Computed values

compound, symmetry, system, expt., theory, remark, magnetic moment [μB/atom]
Ni2MnGa, I4/mmm, at 5 GPa, "Ni2MnGa (martensite) at ambient pressure: saturation moment per atom 1 μB (approximate, read from composition map)", DFT (PBEsol), -, 0.99
lithium iron nitride Li4FeN2, Immm, -, -, DFT (LDA), doubtful: this method may have relaxed the cell to another structure than the given one, 0.00
CoAg intermetallic, R-3m, -, -, hybrid DFT (HSE06), "doubtful: the run may have ended in a false, metastable or unconverged electronic or spin state", 1.02
tin manganese rhenium oxide Sn2MnReO6, Fm-3m, -, -, r²SCAN-L, doubtful, 0.16
titanium molybdenum rhenium sulfide TiMoReS6, P3m1, on the lattice of TiMoReSe6, -, PBEsol+SOC, doubtful, 0.00
manganese iodide MnI3, P63/mcm, spins up-down-up-down, -, rev-vdW-DF2, -, 0.00
Eu4MgIn3 intermetallic, R-3m, -, -, DFT (r2SCAN), -, 3.54
ClPrS, P4/nmm, -, -, DFT (PBEsol), -, 0.67
Mn2FeAl5 intermetallic, Amm2, -, -, DFT (r2SCAN), -, 0.89
Fe3TlCd2 intermetallic, P4/mmm, -, -, DFT (r2SCAN), -, 1.42
L10 CoPt, P4/mmm, +3% biaxial strain in the (001) plane, unstrained CoPt (P4/mmm): net moment 1.2 μB/atom, DFT (LDA), -, 1.10
titanium vanadium oxide TiVO4, I-4m2, "+1.5% biaxial strain in the (001) plane, other dimensions held", -, LAK, -, 0.17
MoNi3 intermetallic, R-3m, on the lattice of MoPd3, -, DFT (PBEsol), doubtful: two programs disagree under PBEsol, 0.33
Pt5NiAg4 intermetallic, P4/mmm, -, -, BEEF-vdW, -, 0.14
MgMnRh2 intermetallic, R-3m, -, -, MS-B86bl, -, 0.00
CoNi2Ga intermetallic, P4/mmm, -3% biaxial strain in the (001) plane, -, AM05, -, 0.42
chromium bismuth sulfide CrBiS2, C2/m, -, -, HSE12s, -, 0.00
U3RuRh2Sn3 intermetallic, P-6, +1.5% biaxial strain in the (0001) plane, -, DFT (r2SCAN), doubtful, 0.70
Sc4CoCu3 intermetallic, P4/mmm, -3.6% biaxial strain in the (001) plane, -, DFT (LDA), -, 0.02
ScTi2FeO6, R3, -, -, PBEsol+SOC, -, 0.30
CaMgCo2Si2, P-3m1, -, -, TPSS, -, 0.15
Co2Al3 intermetallic, I4/mmm, at 4.5 GPa, -, DFT (LDA), -, 0.09
uranium cobalt silicide UCo5Si3, P4/mmm, -, -, hybrid DFT (HSE06), -, 0.79
RuNi3Cu4 intermetallic, Cmm2, -, -, DFT (r2SCAN), -, 0.40
ReRh5Ni2 intermetallic, I4/mmm, at 16 GPa, -, DFT (PBEsol), -, 0.00
MoAu5 intermetallic, P2/m, -, -, DFT (PBEsol), -, 0.00
uranium rhodium silicide URh2Si2, Fmmm, "+2.25% biaxial strain in the (110) plane, other dimensions held", -, DFT (PBEsol), -, 0.00
Fe7Co9 intermetallic, I4/mmm, -, -, DFT (r2SCAN), -, 0.59
HfCr4Al3 intermetallic, P4/mmm, -, -, DFT (r2SCAN), -, 1.32
TaCo8, I4/mmm, spins ferromagnetic, -, DFT (r2SCAN), -, 1.29
IrCo3, Pm-3m, on the lattice of IrPd3, -, DFT (LDA), -, 1.53
iron cobalt boride FeCoB2, Amm2, "+3% biaxial strain in the (100) plane, other dimensions held", -, DFT (LDA), -, 0.26